DFT results

PBEsol predicts that GaAlAs2 (space group Pmc21) has a mean atomic volume of 23 Å3/atom.
vdW-DF-cx gives BiSb3Se2Te4 (space group Cm) a mean atomic volume of 32 Å3/atom.
PBE+D3(BJ) predicts that NbPtSe4 (space group C2/m) has a mean atomic volume of 21 Å3/atom.
PBEsol gives RbNaO (space group P4/nmm) a mean atomic volume of 22 Å3/atom.
PBEsol gives HgCdTe2 (space group R3m) a mean atomic volume of 35 Å3/atom.
CHGNet 0.3.0 (machine-learned potential) gives iron monosilicide (FeSi) (space group F-43m) a mean atomic volume of 17 Å3/atom.
PET-OMAD-S (machine-learned potential) predicts that NaYBi6 (space group P4/mmm) (-2% biaxial strain in the (001) plane) has a mean atomic volume of 29 Å3/atom.
PBE gives α-HMnO2 (remark: doubtful: the cell's symmetry or starting geometry may have kept it from a lower structure) a mean atomic volume of 9 Å3/atom. In experiments on HMnO2 (Pnma), the volume is 8.72 Å³/atom (diffraction).